Simulation summary

compound  symmetry  case  experiment  functional  remark  result
NaCl-type hafnium monocarbide  -  +1.5% uniaxial strain along [110]  -  rVV10  -  calculated band gap E_g 0.0 eV
LiNbO3-type zinc metastannate  -  -  band gap 3.4 eV  DD-r²SCANH  -  calculated band gap E_g 4.1 eV
TiAgAl  P63/mmc  -  -  EAM (force field)  doubtful: it relaxed to a cell whose proportions differ from the given one's by over 8%  C44 12.77 GPa; VRH Poisson's ratio 0.383; longitudinal sound velocity v_l (polycrystalline) 4.821 km s⁻¹; v_t (polycrystal) 2.103 km s⁻¹; elastic-constant Debye temperature T_D 269.8 K
LaCu2GaGe  I4mm  -  -  PBEsol  -  C33 144.7 GPa; C44 47.90 GPa; free-carrier plasma energy averaged over all directions 5.368 eV; in-plane Drude plasma frequency 5.043 eV; ω_p ∥ c 5.963 eV; orientationally averaged ρλ figure of merit 12.93 10⁻¹⁶ Ω m²
AgAlSiSe4  I-4  +1% uniaxial strain along [001]  -  HSE06+BSE  -  index of refraction n at a wavelength of 589 nm accounting for electron-hole attraction 2.839
W3Mo2C5  P-6m2  -  -  SevenNet-0 (machine-learned potential)  -  lowest q = 0 optical phonon frequency ν_opt (minus sign if imaginary) 64.59 1/cm
NiFeHfSi₂  I4̄m2, #119  -1.6% uniaxial strain along [001]  -  r2SCAN  without LO-TO splitting  highest Γ-point phonon frequency 549 1/cm
MoTi₃CN₃  Pmm2, #25  -  -  LAK  doubtful: it includes the strain energy of another functional's geometry  formation energy from the elements -1.3 eV/atom
WNbSe₄  Cm, #8  -  -  BEEF-vdW  -  cell volume per atom 23 Å3/atom
anatase-type stannic oxide  I4₁/amd, #141  -  SnO2 (phase not stated): band gap 3.6 eV (bulk, approximate)  r²SCAN50  -  calculated band gap E_g 7.0 eV
HfMgSb  P4/nmm, #129  -  -  PBEsol  -  near-Fermi-level density of states (DOS, window half-width ≈ 0.2 eV) 0.293 states/eV per atom; shear modulus (VRH average) 42.25 GPa; E_Hill 107.5 GPa; C11 123.7 GPa; C12 62.97 GPa; C13 43.42 GPa
ZnZrMg  P4/nmm, #129  +2.4% biaxial strain in the (001) plane  -  PET-MAD-S 1.6 (machine-learned potential)  -  E(ε) − E(0) 5.112 meV per atom; average in-plane normal stress (+ tensile, − compressive) 1.679 GPa
Pd4SnBi  F-43m  on the lattice of Ag4SnBi  -  HISS  -  near-Fermi-level density of states (DOS, window half-width ≈ 0.2 eV) 0.885 states/eV per atom
AlAg₂Sr  R3m, #160  -  -  r2SCAN  -  room-temperature resistivity 18 μΩ-cm
NbMo₂VC₄  Cmmm, #65  -  -  PBEsol  -  formation energy from the elements -0.2 eV/atom
BaO  P63/mmc  -  BaO (Fm-3m): highest zone-centre phonon 146 cm⁻¹ (infrared TO mode)  HISS  without LO-TO splitting  highest Γ-point phonon frequency 261 1/cm
PbTe (lead(II) telluride)  P6₃/mmc, #194  -  PbTe (Fm-3m): Poisson's ratio 0.256 (isotropic average of measured elastic constants); PbTe (NaCl type, Fm-3m): transverse speed of sound 1600 m/s; PbTe (cubic, Fm-3m): Debye temperature 125 K (single crystal); PbTe (rock-salt, Fm-3m): longitudinal speed of sound 2.91 km/s (ultrasonic)  r2SCAN  -  C33 75.98 GPa; C44 35.55 GPa; VRH Poisson's ratio 0.277; longitudinal sound velocity v_l (polycrystalline) 2.995 km s⁻¹; v_t (polycrystal) 1.663 km s⁻¹; elastic-constant Debye temperature T_D 167.9 K
La2Ag2SbP  P-6m2  -  -  HISS  -  near-Fermi-level density of states (DOS, window half-width ≈ 0.2 eV) 0.730 states/eV per atom
Ti₃N₂O₃  Cmcm, #63  -  -  PBEsol  -  a-axis lattice constant 3.808 angstrom; lattice parameter b 9.696 angstrom; c-axis lattice parameter 9.779 angstrom; mass density 4.040 g/cm3; mean NN distance 1.951 angstrom
AlInSc₄N₆  Amm2, #38  -  -  TM  -  cell volume per atom 11 Å3/atom
Ni₂STe  P4̄m2, #115  on the lattice of Cu2STe  -  r²SCAN-L  -  near-Fermi-level density of states (DOS, window half-width ≈ 0.2 eV) 1.270 states/eV per atom; mean Fermi velocity ⟨v_F⟩ 3.253 10⁵ m/s
In₂NaRbBr₄  P2/m, #10  on the lattice of KNaIn2Br4  -  DD-PBE0  -  calculated direct band gap 3.687 eV
In₃La  I4/mmm, #139  -  -  HSEsol  -  near-Fermi-level density of states (DOS, window half-width ≈ 0.2 eV) 0.607 states/eV per atom; mean Fermi velocity ⟨v_F⟩ 6.329 10⁵ m/s
LaFeGe3  I4mm  -2.25% biaxial strain in the (001) plane, other dimensions held  -  HSE06  -  near-Fermi-level density of states (DOS, window half-width ≈ 0.2 eV) 0.312 states/eV per atom; E(ε) − E(0) 16.06 meV per atom; average in-plane normal stress (+ tensile, − compressive) -6.454 GPa
In₂VTi₃  P4/mmm, #123  at 10 GPa  -  r²SCAN+SOC  -  cell volume per atom 16 Å3/atom
GaNiPd₂  P4/mmm, #123  -  -  OFR2  -  net magnetic moment μ 0.2 Bohr magnetons per atom
InTlNa₂Br₄  P2/m, #10  -  -  revM06  -  calculated direct band gap 4.860 eV
IO₂F (iodyl fluoride)  Cc, #9  +3% biaxial strain in the (010) plane, other dimensions held  -  PET-OMat-S+D3(BJ) (machine-learned potential)  without LO-TO splitting  highest Γ-point phonon frequency 854 1/cm
NiHfSi₂  Pmn2₁, #31  -  -  PBEsol  without LO-TO splitting  highest Γ-point phonon frequency 413 1/cm
LuGeTe₃  P3̄1m, #162  -  -  LDA+U  -  average electron effective mass 0.33 m₀
AlGaPdNi  F4̄3m, #216  -  -  SevenNet-l3i5 (machine-learned potential)  -  formation energy from the elements -0.6 eV/atom
wurtzite zinc telluride  -  +1.2% biaxial strain in the (10-10) plane  -  PET-MAD-S 1.6 (machine-learned potential)  -  E(ε) − E(0) 2.429 meV per atom; average in-plane normal stress (+ tensile, − compressive) 1.102 GPa